{"formula": "theta-TaN", "xc": "OFR2", "atomic volume [A^3/atom]": 10.7, "experiment": "volume 10.78 Å³/atom (diffraction)"}
{"formula": "orthorhombic SiSSe", "sg": "No. 46", "xc": "rVV10", "remark": "doubtful: it relaxed to a cell whose proportions differ from the given one's by over 8%", "atomic volume [A^3/atom]": 26.5}
{"formula": "LiAs3O8", "sg": "C2/m", "xc": "AM05", "atomic volume [A^3/atom]": 11.9}
{"formula": "tetragonal BaCu3In", "sg": "No. 107", "xc": "DFT-LDA", "atomic volume [A^3/atom]": 19.8}
{"formula": "trigonal LuAl2Si2", "sg": "No. 164", "case": "(0001) in-plane biaxial strain of -1.6%", "xc": "PET-OMat-S (machine-learned potential)", "atomic volume [A^3/atom]": 19.1}
{"formula": "AgLiMgO2", "sg": "C2/m", "xc": "DFT (PBEsol)", "atomic volume [A^3/atom]": 10.9}
{"formula": "chalcopyrite ZnGeAs2", "xc": "HSE06 hybrid DFT", "atomic volume [A^3/atom]": 22.8, "experiment": "volume 22.40 Å³/atom (diffraction)"}
{"formula": "hexagonal Y2S", "sg": "No. 186", "xc": "rMS-RPBEl", "atomic volume [A^3/atom]": 26.4}
{"formula": "orthorhombic Ba2SrO3", "sg": "No. 71", "case": "-1.5% [010] uniaxial strain", "xc": "DFT (PBEsol)", "atomic volume [A^3/atom]": 19.2}
{"formula": "tetragonal Sr2PbSnO", "sg": "No. 123", "xc": "r2SCAN50+SOC", "atomic volume [A^3/atom]": 25.6}
{"formula": "cubic Ti3Sn", "sg": "No. 221", "xc": "HSE06 hybrid DFT", "atomic volume [A^3/atom]": 17.8}
{"formula": "CaMg2Al2N4", "sg": "Cm", "xc": "DFT (PBEsol)", "atomic volume [A^3/atom]": 12.0}